2H-ScCuO2 [P63/mmc], +1.5% uniaxial strain along [0001], other dimensions held by DFT-HSE06 -> theoretical smallest direct gap 3.804 eV, energy relative to the unstrained cell 3.076 meV/atom, uniaxial stress, positive in tension 5.542 GPa [experiment: unstrained ScCuO2 (3-layer polytype, R-3m): optical gap = 3.88 eV (powder, UV-vis absorption spectra)]
Sn4TeS7 [P3m1], +3% biaxial strain in the (0001) plane, other dimensions held by MACE-MPA-0+D3(BJ) (machine-learned potential) (remark: without LO-TO splitting) -> highest zone-center phonon frequency 288 cm⁻¹